Li$_{2}$SO (space group P6$_{3}$mc) | DFT (LDA) | formation energy -1.3 eV/atom
Rb2AgAsO4 (space group P21/m) | RPBE | calculated band gap 1.7 eV
Cu$_{3}$TaS$_{4}$ (space group P$\bar{4}$3m), lattice fixed to that of Cu$_{3}$TaSe$_{4}$ | DFT-PBE | static dielectric constant 6
In2GaAlN4 (space group I-4), -1.5% biaxial strain in the (001) plane | DFT-PBEsol (remark: without LO-TO splitting) | highest zone-center phonon frequency 682 cm-1
TiSi$_{3}$O$_{8}$ (space group C2/m) | DFT-PBEsol | calculated band gap 1.7 eV
WGeSi (space group I4mm), shear strain of +2.25% between the [100] and [001] directions | DFT-PBEsol | mean distance to the nearest neighbour 2.617 Å | shortest distance from W to its first shell of neighbours 2.612 Å | longest distance from W to its first shell of neighbours 2.728 Å
MgNiO2 (space group C2/m), +0.75% biaxial strain in the (001) plane | rigid-ion Morse (force field) | energy relative to the unstrained cell 1.152 meV/atom | mean in-plane stress, positive in tension 2.558 GPa
LiCaN (space group Pnma) | DFT-PBEsol | lattice constant a 8.413 Å | lattice constant b 3.630 Å | lattice constant c 5.486 Å | density 2.420 g/cm³ | mean distance to the nearest neighbour 2.183 Å | shortest distance from Li to its first shell of neighbours 2.067 Å; vs measured: a = 8.471, b = 3.676, c = 5.537 Å (single crystal, single-crystal diffraction, on the paper's own axes)
BaSrTi$_{2}$O$_{6}$ (space group I4mm), uniaxial [100] strain of +2% | DFT-PBE | mean electron effective mass 0.57 m_e
IrPdNi2Si4 (space group Pm, no. 6), +1% biaxial strain in the (010) plane | DFT-PBEsol | density of states within about 0.2 eV of the Fermi level 0.281 states/eV per atom | energy relative to the unstrained cell 1.198 meV/atom | mean in-plane stress, positive in tension 1.452 GPa
SrCaRu$_{2}$O$_{6}$ (space group P4/mmm), P = 8 GPa | DFT-PBEsol | spin polarisation near the Fermi level 9.66 %
δ′-NbN (space group P63/mmc), started as P63/mmc | MS2 (remark: doubtful: it includes the strain energy of another functional's geometry) | formation energy -1.2 eV/atom; vs measured: NbN (hexagonal): formation enthalpy -56.8 kcal/mol
LiAg$_{2}$Al (space group P4/mmm), +1.5% equibiaxial strain in (001), other strain components zero | MACE-MPA-0 (machine-learned potential) | lowest optical phonon at the zone centre (negative if imaginary) 74.29 cm⁻¹
SrCaSn2O6 (space group P4/mmm) | DFT-PBE | volume 14 Å³/atom
LaIn2N3 (space group P-3m1), P-3m1 order with 17% unlike pairs | DFT-PBEsol | density 7.948 g/cm³ | mean distance to the nearest neighbour 2.413 Å | lattice constant a 3.453 Å | lattice constant c 16.62 Å
Cd5SSe2Te2 (space group R3m), -4.5% biaxial strain in the (0001) plane | DFT-PBE | strain normal to the (0001) plane 3.802 %
InAlO3 (space group R3c), +1.5% biaxial strain in the (0001) plane | DFT-r2SCAN (remark: doubtful) | hole mass (harmonic mean over directions) 3.863 m_e
NbVN$_{2}$ (space group P3m1) | PET-OMAD-S (machine-learned potential) | volume 12 Å³/atom
P, isolated sheet | DFT (LDA) | electron affinity 4.6 eV
CdSn$_{5}$O$_{6}$ (space group Pmm2), (001) in-plane biaxial strain of -3% | PBE+D3(BJ) | volume 16 Å³/atom
TaSbO$_{5}$ (space group Cmcm) | HSE06@PBE | calculated band gap 2.6 eV
ScInN$_{2}$ (space group P4/mmm), uniaxial [001] strain of +0.75% | DFT-PBE | hole mass (harmonic mean over directions) 0.534 m_e | energy relative to the unstrained cell 0.385 meV/atom | uniaxial stress, positive in tension 1.495 GPa
BaNiSTe (space group Pmm2), P = 1 GPa | DFT-PBEsol | lattice constant a 4.481 Å | lattice constant b 4.669 Å | lattice constant c 9.258 Å | density 6.098 g/cm³ | mean distance to the nearest neighbour 2.596 Å | shortest distance from Te to its first shell of neighbours 2.459 Å
ZrTi$_{2}$MoSi$_{8}$ (space group C222) | RPBE (remark: doubtful: it includes the strain energy of another functional's geometry) | formation energy -0.5 eV/atom
InAlPSb (space group Pmm2), +1.5% uniaxial strain along [100] | DFT-PBEsol | longest distance from Al to its first shell of neighbours 2.635 Å | mean transverse strain -0.415 %
chalcopyrite CdSiAs$_{2}$ | PBE+D3(BJ) | calculated band gap 0.6 eV; vs measured: band gap 1.6 eV (chalcopyrite, 298 K)
HfNbCN (space group P4/mmm), +1.5% equibiaxial strain in (001), other strain components zero | DFT-PBEsol (remark: without LO-TO splitting) | highest zone-center phonon frequency 601 cm-1
Sr$_{2}$ScNbO$_{6}$ (space group P4/mmm) | SevenNet-0 (machine-learned potential) | bulk modulus 146 GPa
CoTe (space group P6$_{3}$/mmc), +1.5% equibiaxial strain in (0001), other strain components zero | r²SCAN+SOC | calculated band gap 0.0 eV
CoPtNi2Si4 (space group Pm), +2% uniaxial strain along [001], other dimensions held | GFN1-xTB (tight binding) (remark: doubtful: it relaxed to a cell whose proportions differ from the given one's by over 8%) | energy relative to the unstrained cell 2.754 meV/atom | uniaxial stress, positive in tension 2.963 GPa
Pb$_{2}$Pd (space group I4/mmm) | vdW-DF-C09 (remark: doubtful: differences from other cells or methods may come from unequal k-meshes, smearings or other settings; without LO-TO splitting) | highest zone-center phonon frequency 109 cm-1
TiV$_{2}$TaO$_{8}$ (space group Pm) | DFT-PBE | volume 11 Å³/atom